Calculated properties

L10 PtCr / GGA-PBEsol / volume: 13.4 Å^3/atom
vacancy-ordered double perovskite RuCs₂Br₆ / SevenNet-l3i5 (machine-learned potential) / volume: 37.0 Å^3/atom
cubic CdSe (F4̄3m), uniaxially strained by -1.5% along [110] / GGA-PBEsol / volume: 28.0 Å^3/atom; vs expt.: unstrained CdSe (P63mc): volume = 28.05 Å³/atom (diffraction)
PbCs₂F₂At₂ (I4/mmm), at 1.5 gigapascals / HISS / volume: 33.1 Å^3/atom
Ti₂Nb₂CN (Pm) / r²SCAN+D3(BJ) / volume: 13.1 Å^3/atom
CoMn₃ (P6₃/mmc) / SevenNet-0 (machine-learned potential) / volume: 10.6 Å^3/atom
Ta2WCN2 (Cm) / GGA-PBEsol / volume: 10.6 Å^3/atom
Al₃Ti (Pmmm) / EAM (force field) (remark: doubtful: it relaxed to a cell whose proportions differ from the given one's by over 8%) / volume: 17.1 Å^3/atom
InGa2N3 (P3m1) / r²SCAN / volume: 12.8 Å^3/atom
CaAs₂O₆ (C2/m) / GGA-PBEsol (remark: doubtful) / volume: 14.8 Å^3/atom
Ge₂SiC (P4̄m2) / DFT-LDA / volume: 16.0 Å^3/atom
Ga₄Mn (Im3̄m), -1% isotropic strain within the (111) plane / MACE-MPA-0 (machine-learned potential) / volume: 17.7 Å^3/atom
CuZr₂As₄ (P4̄m2), +1.5% isotropic strain within the (001) plane / r²SCAN / volume: 18.7 Å^3/atom
NiCuRu₂ (P4mm) / MACE-MPA-0 (machine-learned potential) / volume: 12.8 Å^3/atom
ScSb (P6₃/mmc), at 1 gigapascals / r²SCAN+rVV10 / volume: 25.5 Å^3/atom; vs expt.: ScSb (Fm-3m) at ambient pressure: volume = 25.14 Å³/atom (diffraction)
Nb₅Ge (Cmmm) / r²SCAN / volume: 17.5 Å^3/atom
Zn₈Mg (I4/mmm) / PBEsol+D3(BJ) / volume: 14.0 Å^3/atom
BaSi₂ (P6/mmm) / SevenNet-0 (machine-learned potential) / volume: 25.7 Å^3/atom; vs expt.: volume = 26.87 Å³/atom (diffraction)
AlHg₂KS₄ (I222), at 1 gigapascals / HSE / volume: 25.6 Å^3/atom
TaN (P6̄2m), +1.6% isotropic strain within the (0001) plane / r²SCAN+D3(BJ)+SOC / volume: 11.5 Å^3/atom; vs expt.: unstrained TaN (P-62m): volume = 11.34 Å³/atom (diffraction)
AlOCl (Pmmn) / DFT-LDA / volume: 14.3 Å^3/atom; vs expt.: volume = 16.71 Å³/atom (diffraction)
Al₄ZnAs₄S (R3m), +0.8% isotropic strain within the (0001) plane / r²SCAN / volume: 22.6 Å^3/atom
Y2TiInN (P4/mmm) / GGA-PBEsol / volume: 19.2 Å^3/atom
Zn₂Pt₃Ta (P4/mmm) / r²SCAN-L / volume: 15.2 Å^3/atom
MgTiCu4 (F-43m) / r²SCAN / volume: 13.5 Å^3/atom
Cu2SnTe3 (Cm) / N12 / volume: 28.4 Å^3/atom
FeCN2 (R-3m) / r²SCAN+rVV10 / volume: 10.1 Å^3/atom; vs expt.: FeCN2 (P63/mmc): volume = 10.87 Å³/atom (293 K, diffraction)
PtTa₅ (Cmmm) / r²SCAN / volume: 17.4 Å^3/atom
Ba₆Te₂S₃Se (C2) / r²SCAN / volume: 37.3 Å^3/atom
GaTeI (P1̄) / r²SCAN+D3(BJ) / volume: 35.5 Å^3/atom
W₂LaSi₂C (P4/mmm) / PET-OMAD-S (machine-learned potential) / volume: 16.1 Å^3/atom
Mo₂ScB₆ (P6/mmm) / GGA-PBEsol / volume: 8.8 Å^3/atom